Computed values

Q: What does LDA (VWN) give for VS2 (R-3m) (+0.8% biaxial strain in the (0001) plane)?
A: The density of electronic states g(E) within roughly 0.2 eV on either side of the Fermi level is 0.769 states/eV per atom, the mean magnitude of the group velocity on the Fermi surface is 2.885 10⁵ m/s and the largest on-site spin moment is 0.000 μ_B.

Task: estimate the HSE06 result for TaRu2Cu (I-4m2) (on the lattice of TaRu2Pt).
Answer: density of electronic states g(E) within roughly 0.2 eV on either side of the Fermi level 0.401 states/eV per atom, spin polarization around the Fermi energy -29.75 % and largest on-site spin moment 1.323 μ_B

In experiments on GaTe (monoclinic, C2/m), the density is 5.44 g/cm³.
Q: What does r2SCAN+D3(BJ) give for GaTe (R-3m)?
A: The a is 4.084 Å, the c lattice constant is 25.30 Å, the density is 5.380 g/cm³, the average nearest-neighbor distance ⟨dNN⟩ is 2.541 Å, the distance from tellurium to the closest atom in its first coordination shell is 2.666 Å and the longest Te bond length in the first coordination shell is 2.666 Å.

Task: estimate the TM result for CsFeF6 (R-3m).
Answer: total magnetic moment per atom 0.38 μB per atom

Task: estimate the HISS result for In4AlPN4 (Imm2) (remark: doubtful: it includes the strain energy of another functional's geometry).
Answer: mixing enthalpy with respect to Imm2 In4AlP5 and Imm2 In4AlN5 114.5 meV/atom

Q: What does HSE06 give for Zr2TeSe6 (C2/m)?
A: The me* is 0.46 m_e.

Task: estimate the r2SCAN+rVV10 result for W6AlGe (Pm-3).
Answer: mean atomic volume 15.2 Å³/atom

Q: What does PET-MAD-S 1.6+D3(BJ) (machine-learned potential) give for HfTi3Ge2C6 (P3m1) (remark: without LO-TO splitting)?
A: The ω_max(Γ) is 745 cm^-1.

Q: What does LDA give for Nb3VSe10 (P1) (remark: doubtful: it includes the strain energy of another functional's geometry)?
A: The ΔHf is -0.51 eV atom⁻¹.

Task: estimate the r2SCAN result for K2CaBr4 (C2/m) (remark: doubtful).
Answer: me* 0.39 m_e

Task: estimate the OFR2 result for InZr2Ti (P4/mmm).
Answer: density of electronic states g(E) within roughly 0.2 eV on either side of the Fermi level 0.952 states/eV per atom and mean magnitude of the group velocity on the Fermi surface 2.853 10⁵ m/s

Experimentally, AgAlO2 (R-3m) has a band gap of 3.2 eV (3-layer polytype, powder, diffuse reflectance).
Task: estimate the HSE06 result for delafossite AgAlO2 (R-3m).
Answer: calculated energy gap 2.83 eV

Q: What does PBEsol+DMFT give for LiMnCl6 (C2/m) (on the lattice of LiTcCl6)?
A: The largest local d moment surviving at long times in the paramagnet is 3.170 μ_B and the largest instantaneous d-shell magnetic moment is 3.406 μ_B.

Q: What does HSE06 give for H4NF-III (+4.5% shear strain between [110] and [001])?
A: The lowest zone-center optical phonon frequency (negative if imaginary) is 194.6 cm^-1.

Q: What does rVV10 give for Sb2O2Se (P21/m)?
A: The directionally averaged hole effective mass (harmonic mean) is 1.578 m_e and the highest zone-center phonon frequency of the computed cell is 561.5 cm^-1.

Task: estimate the GFN1-xTB (tight binding) result for pyrite-type SiN2 (+1% uniaxial strain along [110]).
Answer: mean atomic volume 7.8 Å³/atom

Measurements on V (bcc, Im-3m) find an electron–phonon coupling constant of 0.6.
Task: estimate the r2SCAN result for V (Fd-3m) (remark: doubtful).
Answer: EPC constant λ 1.146 and electronic MFP λe (T = 300 K) 1.081 nm

Q: What does HSE06 give for In2Al2P3As (P-4m2) (+3% uniaxial strain along [110])?
A: The calculated direct band gap is 1.797 eV, the strain energy is 5.130 meV/atom and the σ_uniaxial (tensile > 0) is 2.403 GPa.

Task: estimate the PET-MAD-S 1.6+D3(BJ) (machine-learned potential) result for ZnHg7SSe7 (P3m1).
Answer: mean atomic volume 27.9 Å³/atom

Task: estimate the HSE06+BSE result for MgHfO3 (Cmcm).
Answer: lowest direct exciton binding energy 0.738 eV and refractive index n at 589 nm with electron-hole interaction 2.039

Q: What does r2SCAN give for EuFeCoP2 (I-4m2)?
A: The density of electronic states g(E) within roughly 0.2 eV on either side of the Fermi level is 0.524 states/eV per atom, the spin polarization around the Fermi energy is 23.98 % and the largest on-site spin moment is 6.833 μ_B.

Q: What does PET-OMat-S (machine-learned potential) give for MgZnO2 (P3m1) (-1% biaxial strain in the (0001) plane)?
A: The mean atomic volume is 12.2 Å³/atom.

Task: estimate the LDA result for MgZnCd2Te4 (Pm).
Answer: mean atomic volume 31.8 Å³/atom

Q: What does PBEsol give for GaAlN2 (Cm) (+2.25% uniaxial strain along [100], other dimensions held)?
A: The strain energy is 5.854 meV/atom and the σ_uniaxial (tensile > 0) is 7.539 GPa.